crystal & space group & case & functional & remark & result & experiment \\
\hline
S2Sn & - & sheet, +3% biaxial strain in its plane & HSE06@PBE & - & theoretical minimum direct band gap 2.651 eV & - \\
triclinic Cd4Hf3O12Sn & No. 2 & +3% uniaxial strain along [001], other dimensions held & HSE & - & theoretical minimum direct band gap 3.553 eV; median optical transition energy 9.401 eV & - \\
wurtzite-stannite Cu2GeS4Zn & No. 31 & - & r2SCAN+rVV10 & - & theoretical minimum direct band gap 0.900 eV & smallest direct gap 2.38 eV (300 K, electrolyte electroreflectance) \\
monoclinic Hg4MgS2Se4Zn & No. 8 & on the lattice of ZnCdHg4S2Se4 & HSE & - & theoretical minimum direct band gap 0.971 eV & - \\
P2-CoNaO2 & - & +4.5% shear strain between [1-100] and [0001] & HSE & doubtful: two programs disagree under PBEsol & theoretical minimum direct band gap 4.164 eV & - \\
monoclinic F6NNbO2 & No. 12 & - & HSE06+D3(BJ) & - & theoretical minimum direct band gap 5.997 eV & - \\
trigonal Al2Ga6S3Se5 & No. 156 & -1.5% biaxial strain in the (0001) plane & HSE06+D3 & - & theoretical minimum direct band gap 2.811 eV; mh* (harmonic average over directions) 0.688 mₑ; total energy per atom referenced to zero strain 4.667 meV per atom; mean in-plane normal stress in the tension-positive convention -2.052 GPa & - \\
CaMgGe2P4 & I-4 & on the lattice of CaMgSi2P4 & GGA-PBEsol & - & theoretical minimum direct band gap 0.441 eV & - \\
trigonal Ga5In3S3Se5 & No. 156 & - & HSE06+D3 & - & theoretical minimum direct band gap 1.731 eV & - \\
cubic BiBr6Cs2In & No. 225 & +1% biaxial strain in the (001) plane & HSE & - & theoretical minimum direct band gap 1.469 eV; mh* (harmonic average over directions) 0.123 mₑ; total energy per atom referenced to zero strain 0.938 meV per atom; mean in-plane normal stress in the tension-positive convention 0.344 GPa & - \\
triclinic C9H8INO2S & No. 2 & - & r2SCAN50+SOC & - & theoretical minimum direct band gap 6.177 eV & - \\
monoclinic BaCd2Cs2S4 & No. 12 & - & HSE & - & theoretical minimum direct band gap 2.857 eV & - \\
triclinic CdO7S2 & No. 2 & - & HSE & - & theoretical minimum direct band gap 6.376 eV & - \\
Ba2La2O5 & P21/c & +1.5% biaxial strain in the (001) plane, other dimensions held & PBE0 & - & theoretical minimum direct band gap 5.960 eV & - \\
orthorhombic OSiSr3 & No. 62 & - & r2SCANh & - & theoretical minimum direct band gap 0.979 eV & optical gap 0.84 eV (from a Tauc plot for a direct gap, at room temperature, by diffuse reflectance, on a pressed powder) \\
orthorhombic AlAs6Ga3In2 & No. 21 & +3% biaxial strain in the (001) plane & HSE & - & theoretical minimum direct band gap 0.730 eV; total energy per atom referenced to zero strain 13.47 meV per atom; mean in-plane normal stress in the tension-positive convention 2.887 GPa & - \\
orthorhombic SSeTeZn3 & No. 44 & - & LDA & - & theoretical minimum direct band gap 0.935 eV & - \\
C6H8N2O2 & P21/c & at 0.5 GPa & HSE06+D3 & - & theoretical minimum direct band gap 3.320 eV & - \\
orthorhombic GeN4SiZr & No. 74 & -0.5% biaxial strain in the (001) plane & HSE & - & theoretical minimum direct band gap 1.643 eV & - \\
trigonal CSi & No. 156 & -2% biaxial strain in the (11-20) plane & LDA & - & theoretical minimum direct band gap 2.827 eV & unstrained CSi (3C, F-43m): smallest direct gap 6.0 eV (298 K) \\
monoclinic BiCuTe & No. 15 & on the lattice of AuBiTe & HSE12 & - & theoretical minimum direct band gap 0.806 eV & - \\
trigonal AlB2Ga5N8 & No. 156 & at 3 GPa & GGA-PBEsol & - & theoretical minimum direct band gap 2.643 eV & - \\
trigonal Ba3NbO9SrTa & No. 156 & +3% biaxial strain in the (0001) plane & GGA-PBEsol & - & theoretical minimum direct band gap 3.000 eV & - \\
orthorhombic ClF3Ge & No. 36 & at 3 GPa & PBEsol+D3(BJ) & - & theoretical minimum direct band gap 4.334 eV & - \\